N<sub>2</sub>SiZn (space group R-3m, #166) by PET-MAD-S 1.6 (machine-learned potential) -> formation energy -0.50 eV per atom
Mg3Cd4S5Se2 (space group R3m) by PBEsol+D3 -> formation energy -1.01 eV per atom
AgCa2Br5 (space group C2/c) by optB88-vdW (remark: doubtful: it includes the strain energy of another functional's geometry) -> formation energy -1.92 eV per atom
ordered LaTa<sub>0.5</sub>Nb<sub>1.5</sub>Ir<sub>2</sub> (space group C222, #21) by HSE (remark: without LO-TO splitting) -> highest zone-center phonon 279 cm⁻¹
CrO<sub>4</sub>Sr (space group I4<sub>1</sub>/amd, #141) by GGA-PBEsol (remark: without LO-TO splitting) -> highest zone-center phonon 931 cm⁻¹; vs measured: CrO4Sr (P21/c): highest zone-centre phonon 970 cm⁻¹ (single crystal, Raman spectroscopy)
HgBe3S3Se (space group R3m), +2% uniaxial strain along [11-20] by GGA-PBEsol -> calculated smallest direct gap 1.309 eV
Sc2GaN3 (space group Cmcm) by HSE -> calculated band gap 1.75 eV
CIrPdY<sub>2</sub> (space group P4/mmm, #123) by r²SCAN -> density of states within about 0.2 eV of the Fermi level 0.389 states/eV per atom, Drude plasma energy (mean over directions) 4.771 eV, Drude plasma energy (in the basal plane) 3.627 eV, Drude plasma energy (along c) 6.479 eV, resistivity times mean free path, ρλ (mean over directions) 14.80 10⁻¹⁶ Ω m², resistivity times mean free path, ρλ (in the basal plane) 23.67 10⁻¹⁶ Ω m²
CGeSi<sub>2</sub> (space group P-4m2, #115) by TM (remark: doubtful: the cell and its end members may not have kept one structure) -> energy of mixing from SiC and SiGe in the F-43m structure 411.6 meV/atom
BiF<sub>6</sub>NO<sub>2</sub> (space group Cmmm, #65), at a pressure of 6 GPa by HSE06+D3 -> calculated smallest direct gap 5.272 eV
ordered Hg<sub>0.6</sub>Zn<sub>0.4</sub>Se (space group R3m, #160) by optPBE-vdW -> lowest optical phonon at the zone centre (negative if imaginary) 14.23 cm⁻¹
Cd<sub>6</sub>S<sub>4</sub>SeTe (space group Cm, #8) by AK13 -> calculated smallest direct gap 2.433 eV
CuZn5 (space group R32) by SevenNet-l3i5 (machine-learned potential) (remark: doubtful: it relaxed to a cell whose proportions differ from the given one's by over 8%) -> elastic constant C44 15.69 GPa, Poisson's ratio (Hill average) 0.407, longitudinal speed of sound in a polycrystal 3.681 km/s, transverse speed of sound in a polycrystal 1.459 km/s, elastic Debye temperature 203.0 K
BrLaO (space group P4/nmm, #129), at a pressure of 1 GPa by r2SCAN+D3(BJ)-ATM -> volume 21.0 Å³ per atom; vs measured: BrLaO (P4/nmm) at ambient pressure: volume 21.31 Å³/atom (diffraction)
ordered BaS<sub>0.25</sub>Se<sub>0.75</sub> (space group P4/mmm, #123) by GGA-PBEsol -> hole mass (harmonic mean over directions) 0.488 m_e, shear modulus (Hill average) 23.50 GPa, Young's modulus (Hill average) 59.32 GPa, elastic constant C11 71.09 GPa, elastic constant C12 38.97 GPa
ordered Cd<sub>0.2</sub>Zn<sub>0.8</sub>S<sub>0.6</sub>Te<sub>0.4</sub> (space group R3m, #160), (11-20) biaxial strain, ε = +1.5% by r²SCAN (remark: without LO-TO splitting) -> highest zone-center phonon 322 cm⁻¹